DFT results

| compound | symmetry | case | theory | remark | compression modulus [GPa] | lab value |
|---|---|---|---|---|---|---|
| Ge2Si | I4/mmm | - | GFN1-xTB (tight binding) | doubtful: it relaxed to a cell whose proportions differ from the given one's by over 8% | 43 | - |
| cubic LaB6 | Pm-3m, cubic | using the YB6 cell parameters | DFT-PBE | - | 203 | unstrained LaB6 (CaB6 type, Pm-3m): bulk modulus 173 GPa |
| monoclinic GaSc6YN8 | Pm, monoclinic | - | SevenNet-l3i5 (machine-learned potential) | - | 187 | - |
| cubic AgMo3 | Pm-3n, cubic | - | PET-OMAD-S (machine-learned potential) | - | 238 | - |
| cubic LaAs | F-43m, cubic | - | DFT-PBE | - | 42 | LaAs (Fm-3m): bulk modulus 92 GPa |
| GeSi9 | I-4m2 | - | GFN1-xTB (tight binding) | - | 83 | - |
| NbAs | P-6m2 | - | DFT-PBE | - | 160 | NbAs (tetragonal, I41md): bulk modulus 180 GPa (high-pressure XRD) |
| monoclinic CoPdTi2Si4 | Pm, monoclinic | - | MACE-MPA-0 (machine-learned potential) | - | 129 | - |
| tetragonal SrNa4Se2I2 | P4/mmm, tetragonal | - | PET-OMat-S (machine-learned potential) | - | 17 | - |
| monoclinic TiZr2N3 | P2/m, monoclinic | - | PET-OMat-S (machine-learned potential) | - | 240 | - |
| cubic SnMg2 | - | - | PET-OMAD-S (machine-learned potential) | - | 43 | bulk modulus 41.66 GPa (298 K, adiabatic) |
| rhombohedral AlInO3 | R32, rhombohedral | - | DFT-PBE | - | 186 | - |